Simulation summary

Cs4Au2PBi in Amm2
functional: PET-MAD-S 1.6 (machine-learned potential)
remark: without LO-TO splitting
highest optical phonon frequency at Γ: 300 cm-1

TaGeSi in I4mm
functional: r2SCAN meta-GGA
mass density: 10.19 g/cm3
average nearest-neighbor distance: 2.718 Å
lattice parameter a: 3.326 Å
lattice parameter c: 8.296 Å
mean distance between the tantalum site and the 12 closest atoms: 2.833 Å

Na₂AcYS₄ in P2/m, at 4.5 GPa
functional: r2SCAN meta-GGA
lowest zone-center optical phonon frequency (negative if imaginary): 61.37 cm-1

TiNbCu₃Al in Amm2
functional: r²SCAN+SOC
mean density of states in a window of roughly ±0.2 eV centred on EF: 0.731 states/eV per atom

MgZnSn₂As₄ in I4̄, +2% biaxial strain in the (100) plane, other dimensions held
functional: PET-OMat-S (machine-learned potential)
remark: without LO-TO splitting
highest optical phonon frequency at Γ: 269 cm-1

ScZrMn4 in F-43m
functional: r2SCAN meta-GGA
remark: doubtful: the cells may be in different spin or electronic states, so their differences needn't come from the stated change
mean density of states in a window of roughly ±0.2 eV centred on EF: 1.041 states/eV per atom
spin polarization near the Fermi level: -69.56 %
shear modulus (VRH average): 57.19 GPa
Hill-averaged Young's modulus: 138.9 GPa
C11: 147.4 GPa
C12: 47.68 GPa

CoPdCu₂N in P4/mmm, -1.5% biaxial strain in the (001) plane
functional: PET-OMat-S (machine-learned potential)
remark: without LO-TO splitting
highest optical phonon frequency at Γ: 617 cm-1

In4AlP5 in R3m
functional: LAK
remark: doubtful: it includes the strain energy of another functional's geometry
E_form: -0.5 eV atom⁻¹

Sr₂Al₂O₅ in C2/m
functional: r2SCAN meta-GGA
remark: without LO-TO splitting
highest optical phonon frequency at Γ: 755 cm-1

RuCuBi₂O₆ in R3, at 2 GPa
functional: DFT-LDA
remark: not the ground state
mean density of states in a window of roughly ±0.2 eV centred on EF: 0.722 states/eV per atom
largest atomic spin magnetic moment: 0.001 μB

BaB₂HfO₆ in R3̄c
functional: SevenNet-l3i5 (machine-learned potential)
volume per atom: 13 Å³/atom
experiment: BaB2HfO6 (R3c): volume 13.00 Å³/atom (295 K, diffraction)

In4AlP4Sb in R3m
functional: B1WC
calculated energy gap: 0.9 eV

YNbO₄ in P2₁/c
functional: SevenNet-0 (machine-learned potential)
E_form: -3.0 eV atom⁻¹

NiAuSn in I4/mmm
functional: AM05
E_form: -0.2 eV atom⁻¹

InSnP in F-43m
functional: DFT-LDA
remark: doubtful; without LO-TO splitting
highest optical phonon frequency at Γ: 104 cm-1

Mo2IrZn in P4/mmm, on the lattice of Fe2IrZn
functional: DFT-LDA
mean density of states in a window of roughly ±0.2 eV centred on EF: 0.728 states/eV per atom
avg. Fermi velocity vF: 4.365 10⁵ m/s